Computed values

Task: estimate the SevenNet-0 (machine-learned potential) result for Pb2CaFeO4 (Pmmm, no. 47) (remark: without LO-TO splitting).
Answer: highest zone-center phonon 532 cm-1

Q: What does MEAM (force field) give for B2 CuPd (Pm-3m, no. 221) ((001)-plane biaxial strain: -2%) (remark: without LO-TO splitting)?
A: The highest zone-center phonon is 183 cm-1.

Task: estimate the PET-OMAD-S (machine-learned potential) result for 2H-copper gallium oxide (P63/mmc, no. 194) (-1.5% (0001) biaxial strain, out-of-plane dimension fixed) (remark: without LO-TO splitting).
Answer: highest zone-center phonon 766 cm-1
In experiments on unstrained CuGaO2 (rhombohedral delafossite, R-3m), the highest zone-centre phonon is 729 cm⁻¹ (Raman spectroscopy).

Q: What does PBEsol give for lithium bismuthate (R3c, no. 161) (at the lattice parameters of LiNbO3) (remark: without LO-TO splitting)?
A: The highest zone-center phonon is 669 cm-1.

Q: What does PBEsol give for anatase titanium dioxide (I41/amd, no. 141) ((100)-plane biaxial strain: -3%) (remark: without LO-TO splitting)?
A: The highest zone-center phonon is 688 cm-1.
In the lab, unstrained TiO2 (anatase, I41/amd) shows a highest zone-centre phonon of 639 cm⁻¹ (powder, Raman).

Task: estimate the MACE-MPA-0 (machine-learned potential) result for LiAuSb (P4/nmm, no. 129) (remark: without LO-TO splitting).
Answer: highest zone-center phonon 278 cm-1

Task: estimate the PBE result for a sheet of SnGeSe2 (-1% uniaxial strain along a shortest lattice vector) (remark: without LO-TO splitting).
Answer: highest zone-center phonon 217 cm-1

Q: What does PBEsol give for MgZn2O3 (Imm2) (-2.4% uniaxial strain along [001]) (remark: without LO-TO splitting)?
A: The highest zone-center phonon is 548 cm-1.

Q: What does PET-OMat-S (machine-learned potential) give for 2H-aluminum phosphide (remark: without LO-TO splitting)?
A: The highest zone-center phonon is 428 cm-1.

Q: What does PBE+D3(BJ) give for 1T-hafnium disulfide (P-3m1, no. 164) (remark: without LO-TO splitting)?
A: The highest zone-center phonon is 333 cm-1.
Experimentally, it has a highest zone-centre phonon of 336 cm⁻¹ (single crystal, Raman scattering).

Q: What does PBEsol give for PbGeSSe (R3m, no. 160) (remark: without LO-TO splitting)?
A: The highest zone-center phonon is 200 cm-1.

Q: What does PET-OMAD-S (machine-learned potential) give for B2 AlPd (Pm-3m) (+1.6% uniaxial strain along [110], other dimensions held) (remark: without LO-TO splitting)?
A: The highest zone-center phonon is 238 cm-1.

Task: estimate the SevenNet-l3i5 (machine-learned potential) result for ScYAl2O6 (R32) (remark: without LO-TO splitting).
Answer: highest zone-center phonon 734 cm-1

Task: estimate the SevenNet-0 (machine-learned potential) result for R8 silicon ((0001)-plane biaxial strain: -0.5%) (remark: without LO-TO splitting).
Answer: highest zone-center phonon 339 cm-1
As measured, unstrained Si (diamond, Fd-3m) has a highest zone-centre phonon of 521 cm⁻¹ (Raman scattering).

Q: What does PBEsol give for Sc3InAl2N6 (P3m1) (at 4 GPa) (remark: without LO-TO splitting)?
A: The highest zone-center phonon is 714 cm-1.

Q: What does PET-MAD-S 1.6 (machine-learned potential) give for BaGa2H2 (P-3m1, no. 164) (under uniaxial strain of +1.5% in the [0001] direction) (remark: without LO-TO splitting)?
A: The highest zone-center phonon is 1472 cm-1.